Simulation summary

At the r²SCAN level, monoclinic Fe4Mo4GeSi3 in Pm, #6 shows a site magnetic moment (max.) of 2.53 μB, a magnetization of 0.00 T, a magnitude of the spin polarisation of the Fermi-level density of states of 0.00 % and an energy of the lowest non-ferromagnetic order relative to the ferromagnetic state of -36 meV per magnetic atom.
At the r²SCAN level, rhombohedral MoAl3O6 in R-3, #148 shows a site magnetic moment (max.) of 0.95 μB, a magnetization of 0.00 T and an energy of the lowest non-ferromagnetic order relative to the ferromagnetic state of -66.4 meV per magnetic atom.
At the r2SCAN+U level, tetragonal PdNiF4 in P4/mmm, #123 shows a site magnetic moment (max.) of 1.74 μB, a magnetization of 0.00 T and an energy of the lowest non-ferromagnetic order relative to the ferromagnetic state of -124 meV per magnetic atom.
According to r2SCAN+U, cubic lithium chromite (LiCrO2) in Fd-3m, #227 has a site magnetic moment (max.) of 2.41 μB, a magnetization of 0.00 T and an energy of the lowest non-ferromagnetic order relative to the ferromagnetic state of -45 meV per magnetic atom. As measured, LiCrO2 (R-3m) has an ordered moment of 2.68 μB (for Cr, neutron diffraction).
At the r2SCAN+U level, monoclinic IrNi2La3O9 in C2/c, #15 (remark: the magnetic order is undecided) shows a site magnetic moment (max.) of 1.66 μB, a magnetization of 0.13 T and an energy of the lowest non-ferromagnetic order relative to the ferromagnetic state of -47 meV per magnetic atom.
According to r2SCAN+U+rVV10, Bi2CoO5 in C2/m (remark: the magnetic order is undecided) has a site magnetic moment (max.) of 1.43 μB, a magnetization of 0.19 T, a magnitude of the spin polarisation of the Fermi-level density of states of 18 % and an energy of the lowest non-ferromagnetic order relative to the ferromagnetic state of 3 meV per magnetic atom.
At the HSE06+D3 level, monoclinic FeLa2S4 in P21/m, #11 shows a site magnetic moment (max.) of 3.33 μB, a magnetization of 0.00 T and an energy of the lowest non-ferromagnetic order relative to the ferromagnetic state of -65 meV per magnetic atom.
At the r2SCAN+U level, orthorhombic MnSrGeO5 in Pnnm, #58 shows a site magnetic moment (max.) of 2.52 μB, a magnetization of 0.00 T and an energy of the lowest non-ferromagnetic order relative to the ferromagnetic state of -24 meV per magnetic atom.